PET-OMat-S (machine-learned potential) gives InAlO3 [P6_3/mmc] a volume of 11.2 Å³ per atom.
SevenNet-0 (machine-learned potential) gives CoSi (cobalt monosilicide) [Fm-3m] a volume of 12.1 Å³ per atom.
PBEsol predicts that MoNiSi4 [R-3m] has a volume of 14.2 Å³ per atom.
As measured, ScN (Fm-3m) has a volume of 11.46 Å³/atom (diffraction). PBEsol predicts that rock-salt scandium nitride has a volume of 11.1 Å³ per atom.
PET-OMAD-S+D3(BJ) (machine-learned potential) predicts that MgCdZnSe3 [P3m1] has a volume of 24.7 Å³ per atom.
LAK predicts that Fe2Mn [I4/mmm] (-1.5% [110] uniaxial strain) (remark: doubtful) has a volume of 14.0 Å³ per atom.
When unstrained K2TaCl6 (Fm-3m) is measured, the volume is 27.72 Å³/atom (293 K, diffraction). r²SCAN gives K2TaCl6 (potassium hexachlorotantalate(IV)) [Fm-3m] (+2% [110] uniaxial strain) a volume of 26.9 Å³ per atom.
PBE gives Ti3W3Zn4 [Amm2] a volume of 15.4 Å³ per atom.